First-principles data

We ran PBEsol+SOC on intermetallic MnAu4Mg3 in I4/mmm, tetragonal (+2.25% biaxial strain in the (001) plane) and found that its density of states within about 0.2 eV of the Fermi level is 0.353 states/eV per atom, its largest spin moment on one atom is 3.818 μB and its largest orbital moment on one atom, in size is 0.037 μB.

When Cu2ZnGaTe4 in I-4 (+1% uniaxial strain along [100]) is calculated with HSE, the volume is 27.4 Å³ per atom.

We ran HSE on intermetallic RhPd3 in Pmmm, orthorhombic (remark: doubtful) and found that its net magnetic moment is 0.73 μB per atom.

We ran r2SCAN+D3(BJ) on ScSbSeTe2 in R-3m, rhombohedral and found that its lattice constant a is 4.086 Å, its lattice constant c is 60.49 Å, its density is 5.706 g/cm³ and its mean distance to the nearest neighbour is 2.903 Å.

When LiLa2AuO2S2 in P-4m2, tetragonal is calculated with SevenNet-l3i5 (machine-learned potential), the volume is 18.6 Å³ per atom.

When L12 Fe3Ga in Pm-3m is calculated with GGA-PBEsol, the volume is 11.7 Å³ per atom. When it is measured, the volume is 12.67 Å³/atom (diffraction).

We ran GGA-PBEsol on intermetallic V2Ru in P-3m1, trigonal and found that its lowest optical phonon at the zone centre (negative if imaginary) is 205.8 cm⁻¹.

We ran r²SCAN on InNiSb in F-43m and found that its elastic constant C44 is 32.92 GPa, its Poisson's ratio (Hill average) is 0.325, its longitudinal speed of sound in a polycrystal is 4.203 km/s, its transverse speed of sound in a polycrystal is 2.141 km/s and its elastic Debye temperature is 262.7 K.

When Sr2TeCl2 in P-3m1, trigonal is calculated with HSE06+D3(BJ), the theoretical smallest direct gap is 4.327 eV.

When the scandium chromium aluminum oxide ScCr2AlO6 in R3, rhombohedral (-0.8% uniaxial strain along [0001]) is calculated with r²SCAN, the net magnetic moment is 0.60 μB per atom.

We ran PET-OMat-S (machine-learned potential) on the aluminum iron germanide Al2Fe3Ge in R-3m, rhombohedral (remark: not the ground state) and found that its formation energy is -0.16 eV per atom.

When the hafnium vanadium molybdenum nitride HfVMo2N4 in P3m1, trigonal is calculated with PET-MAD-S 1.6 (machine-learned potential), the elastic constant C44 is 229.9 GPa, the Poisson's ratio (Hill average) is 0.253, the longitudinal speed of sound in a polycrystal is 7.324 km/s, the transverse speed of sound in a polycrystal is 4.212 km/s and the elastic Debye temperature is 643.1 K.

We ran rev-vdW-DF2 on ZrSn2S4Se2 in C2/m, monoclinic and found that its volume is 24.0 Å³ per atom.

When Sr2NiWO6 in I4/m is calculated with SevenNet-l3i5 (machine-learned potential), the volume is 12.8 Å³ per atom. Experimentally, it has a volume of 12.22 Å³/atom (diffraction).

We ran rev-vdW-DF2 on Hf2VS2Se4 in Cm, monoclinic (+2% biaxial strain in the (001) plane, other dimensions held) and found that its net magnetic moment is 0.13 μB per atom.

When CsRbSn2O3 in R-3m is calculated with GGA-PBEsol, the bulk modulus is 25 GPa.

We ran r2SCAN+SOC on the hafnium oxide HfO in P-62m, hexagonal and found that its density of states within about 0.2 eV of the Fermi level is 0.025 states/eV per atom.

We ran r2SCAN+rVV10 on trigonal FeGa2S4 (spins alternating (10-10) planes) and found that its largest spin moment on one atom is 3.431 μB.

When Si3C4 in C2/m, monoclinic (+4.5% shear strain between [100] and [010]) is calculated with HSE, the mean distance to the nearest neighbour is 1.695 Å, the shortest distance from C to its first shell of neighbours is 1.560 Å and the longest distance from C to its first shell of neighbours is 1.919 Å.

We ran rMS-RPBEl on the ruthenium vanadium oxide Ru2VO6 in P42/mnm, tetragonal and found that its density of states within about 0.4 eV of the Fermi level is 0.566 states/eV per atom.

When ordered Ga0.8Al0.2P in I-4m2, tetragonal is calculated with GGA-PBEsol, the hole mass (harmonic mean over directions) is 0.235 m_e.

When the zirconium tungsten ruthenium silicide Zr2WRu3Si3 in Amm2, orthorhombic (-1.5% biaxial strain in the (001) plane) is calculated with MACE-MPA-0 (machine-learned potential), the energy relative to the unstrained cell is 6.756 meV/atom and the mean in-plane stress, positive in tension is -4.939 GPa.

When La4Cu4O4SSe3 in P4mm, tetragonal (+1.6% uniaxial strain along [110], other dimensions held) is calculated with HSE (remark: doubtful: the result may have an error that comes from the set-up or the analysis), the mean electron effective mass is 0.38 electron masses.

We ran rVV10 on C22H8NiO6S12 in P21/c (at 3 GPa) (remark: doubtful: the cell isn't fully relaxed) and found that its mean electron effective mass is 2.01 electron masses.

When C7H3ClN2O2 in P-1, triclinic (at 6 GPa) is calculated with r2SCAN+D3(BJ), the volume is 9.7 Å³ per atom. When C7H3ClN2O2 (P-1) at ambient pressure is measured, the volume is 12.91 Å³/atom (294 K, diffraction).

We ran GGA-PBEsol on the yttrium nickel silicide YNiSi in I41md, tetragonal and found that its density of states within about 0.2 eV of the Fermi level is 0.721 states/eV per atom.

We ran HSEsol on W6Os7 in R-3m and found that its theoretical band gap is 0.00 eV.

We ran TM on FrKGaAgCl6 in F-43m, cubic and found that its volume is 26.1 Å³ per atom.

When C2H6N10O2 in P-1, triclinic (at 1.5 GPa) is calculated with r2SCAN+D3(BJ) (remark: doubtful: two programs disagree under rVV10), the hole mass (harmonic mean over directions) is 3.347 m_e.

We ran r²SCAN on CuNi2IO6 in R3, rhombohedral (remark: doubtful; without LO-TO splitting) and found that its highest zone-center phonon frequency is 535 cm⁻¹.

We ran GGA-PBEsol on intermetallic Li2BeSn in F-43m, cubic and found that its density is 4.021 g/cm³, its mean distance to the nearest neighbour is 2.668 Å, its lattice constant a is 6.162 Å and its mean distance from the Be site to its 8 nearest neighbours is 2.668 Å.

We ran Stillinger-Weber (force field) on Hg2Zn5S5Se2 in R3m, rhombohedral (+1.6% biaxial strain in the (0001) plane, other dimensions held) and found that its energy relative to the unstrained cell is 6.275 meV/atom and its mean in-plane stress, positive in tension is 2.784 GPa.